DFT results

| crystal | space group | case | method | remark | atomic volume [Å3/atom] | experiment |
|---|---|---|---|---|---|---|
| CdPt₂Sc | Fmmm, #69 | - | MACE-MPA-0 (machine-learned potential) | - | 17.4 | - |
| FePTe | P2₁/c, #14 | - | r2SCAN meta-GGA | - | 16.6 | - |
| La4Pd2Zn2BC | I4/mmm | - | HSE06 hybrid DFT | - | 23.4 | - |
| Hg₃Se₂Te | C222, #21 | - | r2SCAN meta-GGA | - | 31.5 | - |
| Zn₃Sr₂Ge | Pmm2, #25 | - | DFT (PBEsol) | - | 24.2 | - |
| Hg3ZnTe4 | Amm2 | at 2 GPa | r2SCAN meta-GGA | - | 32.2 | - |
| Hf2S3Se | Pm | - | r²SCAN+D3(BJ)-ATM | - | 23.4 | - |
| SnSiGe₅C | Pm, #6 | - | PET-MAD-S 1.6 (machine-learned potential) | - | 20.7 | - |
| Mg₂SrSe₃ | Immm, #71 | - | HSE06 hybrid DFT | - | 23.9 | - |
| Mg2CdO3 | P-3m1 | - | DFT (PBEsol) | - | 10.6 | - |
| Bi₂GeO₅ | Cmc2₁, #36 | +1% biaxial strain in the (001) plane | PET-MAD-S 1.6 (machine-learned potential) | - | 15.0 | unstrained Bi2GeO5 (Cmc21): volume 14.46 Å³/atom (diffraction) |
| HfMgBaSe₄ | P4/nbm, #125 | - | PET-OMAD-S+D3(BJ) (machine-learned potential) | - | 29.2 | - |
| PbCaSe₂ | R3̄m, #166 | - | PET-OMat-S (machine-learned potential) | - | 28.5 | - |
| Be₅MgS₂Te₄ | P3m1, #156 | -1.5% uniaxial strain along [0001] | PBEsol+D3(BJ) | - | 20.0 | - |
| GeSn₄C | Cm, #8 | at 4.5 GPa | r2SCAN meta-GGA | - | 24.2 | - |
| NbNaN₂ | R3̄m, #166 | - | PET-OMAD-S (machine-learned potential) | - | 11.8 | - |
| rock-salt SrO | Fm-3m | - | r2SCAN meta-GGA | - | 17.2 | volume 14.99 Å³/atom (diffraction) |
| Sn₂Ni₂PbO₇ | I4/mmm, #139 | - | r2SCAN meta-GGA | not the ground state | 12.0 | - |
| PdSiS₃ | C2/m, #12 | - | rVV10 | - | 21.2 | - |
| NaKAsH | P3m1, #156 | - | DFT-LDA | - | 22.3 | - |
| Ti4MoRu3 | P4/mmm | - | DFT (PBEsol) | - | 14.4 | - |
| Ga7NAs6 | I-4m2 | - | DFT (PBEsol) | - | 20.7 | - |
| In2TaNbO8 | P2 | - | r²SCAN+D3(BJ) | - | 12.0 | - |
| MgMo2Se4 | Fd-3m | - | HISS | not the ground state | 23.7 | - |
| SnMo₂C | P6̄m2, #187 | - | BLYP | - | 15.5 | - |
| magnesium boron nitride (Mg₃BN₃) | P4/mmm, #123 | - | DFT (PBEsol) | - | 10.7 | Mg3BN3 (P63/mmc): volume 12.46 Å³/atom (diffraction) |
| CrAl | Pm-3m | - | DFT (PBEsol) | not the ground state | 13.5 | - |
| KAgC2 | P4/mmm | -1.5% biaxial strain in the (110) plane | HSE06 hybrid DFT | - | 24.1 | - |
| Ga₂InCo₆Cr₃ | Immm, #71 | - | r2SCAN meta-GGA | - | 12.0 | - |
| Rh₂WMg | P4/mmm, #123 | +3% biaxial strain in the (100) plane | r2SCAN meta-GGA | - | 15.4 | - |
| cubic cadmium sulfide | F4̄3m, #216 | -1% uniaxial strain along [001] | rVV10 | - | 26.2 | unstrained CdS (F-43m): volume 24.81 Å³/atom (diffraction) |
| W₃Nb₂Ta | P4/mmm, #123 | - | r2SCAN meta-GGA | - | 16.8 | - |